L12 TiCo3 in Pm-3m, +0.75% biaxial strain in the (001) plane by SOGGA => volume 11.1 Å³ per atom [experimental value: unstrained TiCo3 (Pm-3m): volume = 11.38 Å³/atom (diffraction)]
tetragonal Hf2ZrCuN in P4/mmm by PBEsol => volume 16.4 Å³ per atom
monoclinic Cs2ScAlTe4 in C2, +3% biaxial strain in the (001) plane by PBEsol => volume 43.0 Å³ per atom
tetragonal SnGeO2 in P4mm, -1.5% biaxial strain in the (001) plane by r2SCAN+rVV10 => volume 15.0 Å³ per atom
HgCu4 in I4/m by PBEsol => volume 13.1 Å³ per atom
rhombohedral NaGaSe2 in R-3m by WC => volume 21.5 Å³ per atom
monoclinic CaCo3ZnAl in P2/m by PBEsol => volume 14.6 Å³ per atom
cubic BeAlB in F-43m by r2SCAN+SOC => volume 10.1 Å³ per atom
monoclinic CuPdAg4 in C2/m by HISS => volume 16.4 Å³ per atom
orthorhombic HgPb2Sn2Te5 in Imm2 by HSE12 => volume 32.5 Å³ per atom
rhombohedral CsBrF2 in R-3m by PBEsol => volume 23.1 Å³ per atom
AgCuAl2 in I-4m2 by PET-OMat-S (machine-learned potential) => volume 15.2 Å³ per atom
Al4P2AsSb in Pmm2 by LDA => volume 22.5 Å³ per atom
tetragonal Sr2TiSnO6 in I4/m by MS-B86bl => volume 13.0 Å³ per atom
InAl3P2As2 in R3m, at 4 GPa by PBEsol => volume 21.7 Å³ per atom
Zr6NiGa2 in P-62m, at 2 GPa by PET-MAD-S 1.6 (machine-learned potential) => volume 19.6 Å³ per atom
tetragonal Cd2Y6Ga3Si in I4mm by PBEsol => volume 22.7 Å³ per atom
orthorhombic CsMgAgS2 in Cmme by HISS+SOC => volume 27.9 Å³ per atom
tetragonal Nb3W5 in P4/mmm by MACE-MPA-0 (machine-learned potential) => volume 16.8 Å³ per atom
orthorhombic CdPtSn2O6 in Cmmm, +1.5% uniaxial strain along [001] by r2SCAN => volume 12.7 Å³ per atom
Pb4ZnS4Se in R3m by MACE-MPA-0 (machine-learned potential) => volume 33.3 Å³ per atom
tetragonal TaWMo3 in I4mm by AM05 => volume 15.7 Å³ per atom
TiPdNiGa in F-43m by LDA => volume 13.2 Å³ per atom
In2B2P3Sb in R3m by PET-MAD-S 1.6 (machine-learned potential) => volume 20.1 Å³ per atom
trigonal IrPt2Al2 in P-3m1, at 10 GPa by r2SCAN+rVV10 => volume 14.4 Å³ per atom
tetragonal MgZnSn2As4 in I-4, -1% biaxial strain in the (100) plane by LDA => volume 25.8 Å³ per atom
Mg2Cd3S3Te2 in R3m, +1.6% uniaxial strain along [11-20] by HSE06 => volume 28.4 Å³ per atom
rhombohedral Rb2BaSnI6 in R3 by r2SCAN => volume 51.3 Å³ per atom
cubic InN, -1.5% biaxial strain in the (110) plane by r2SCAN => volume 15.3 Å³ per atom [experimental value: unstrained InN (P63mc): volume = 15.39 Å³/atom (diffraction)]
cubic Mg3ZnO4 in Pm-3m, -1% biaxial strain in the (001) plane by LDA => volume 9.1 Å³ per atom
LaAuInGa2 in C2 by r2SCAN => volume 22.1 Å³ per atom
Hf3ZrS8 in Pm by HSE06+D3(BJ) => volume 21.5 Å³ per atom